Simulation summary

Within PET-OMAD-S (machine-learned potential), rhombohedral Nb₅CN₄ (space group R3̄m, rhombohedral) (pressure: 6 GPa) is found to have a V/N of 10.4 A^3/atom.
monoclinic Sn₆S₃SeTe₂ (space group C2/m, monoclinic) was studied in PET-MAD-S 1.6 (machine-learned potential), where its V/N equals 27.8 A^3/atom.
orthorhombic ordered NiGe₀.₅Si₀.₅ (space group Pmm2, orthorhombic) was studied in DFT-PBEsol, where its V/N equals 12.1 A^3/atom.
Within DFT-r2SCAN, tetragonal ordered AlAs₀.₅Sb₀.₅ (space group P4̄m2, tetragonal) (uniaxial [100] strain of -1%) is found to have a V/N of 25.9 A^3/atom.
Experimentally, unstrained Os (P63/mmc) has a volume of 13.98 Å³/atom (diffraction). hexagonal close-packed Os ((112̄0) plane strained biaxially by +3%) was studied in DFT-PBEsol, where its V/N equals 14.6 A^3/atom.
rhombohedral Pb₂ZrHfO₆ (space group R3m, rhombohedral) was studied in MACE-MPA-0 (machine-learned potential), where its V/N equals 15.0 A^3/atom.
Experimentally, WN2 (R-3m) has a volume of 13.18 Å³/atom (diffraction). Within PET-OMAD-S (machine-learned potential), WN2 (space group P63/mmc) is found to have a V/N of 9.4 A^3/atom.
Within GFN1-xTB (tight binding), trigonal TaSi₄C₃Ge₂ (space group P3m1, trigonal) is found to have a V/N of 14.6 A^3/atom.
Lu2ScAlO6 (space group I4/m) was studied in DFT-r2SCAN, where its V/N equals 11.0 A^3/atom.
Within PET-OMat-S+D3(BJ) (machine-learned potential), tetragonal LiCa₂LuTi₄O₁₂ (space group I4/mmm, tetragonal) (pressure: 4 GPa) is found to have a V/N of 11.1 A^3/atom.
Within MACE-MPA-0 (machine-learned potential), orthorhombic BaSrRu₂O₆ (space group Amm2, orthorhombic) (uniaxial [001] strain of +1%) is found to have a V/N of 13.2 A^3/atom.
rhombohedral Ga₄P₂AsSb (space group R3m, rhombohedral) was studied in DFT-r2SCAN, where its V/N equals 22.9 A^3/atom.
Within rev-vdW-DF2, trigonal W₂Mo₂Se₃Te₅ (space group P3m1, trigonal) is found to have a V/N of 23.5 A^3/atom.
tetragonal LaAgTi₂O₆ (space group P4/mmm, tetragonal) was studied in PBEsol+U, where its V/N equals 11.8 A^3/atom.
trigonal Co₂PdNi₃ (space group P3m1, trigonal) ((0001) plane strained biaxially by -1.5%) was studied in PET-OMat-S (machine-learned potential), where its V/N equals 11.4 A^3/atom.
Within DFT-PBEsol, cubic Fe₇Mo (space group Im3̄m, cubic) (remark: doubtful) is found to have a V/N of 11.4 A^3/atom.
As measured, MgF2 (P42/mnm) has a volume of 10.87 Å³/atom (diffraction). fluorite-type MgF₂ (space group Fm3̄m, cubic) was studied in MACE-MPA-0 (machine-learned potential), where its V/N equals 10.2 A^3/atom.
Within PBE+U, monoclinic Y₂MnFeO₆ (space group P2₁/c, monoclinic) is found to have a V/N of 11.6 A^3/atom.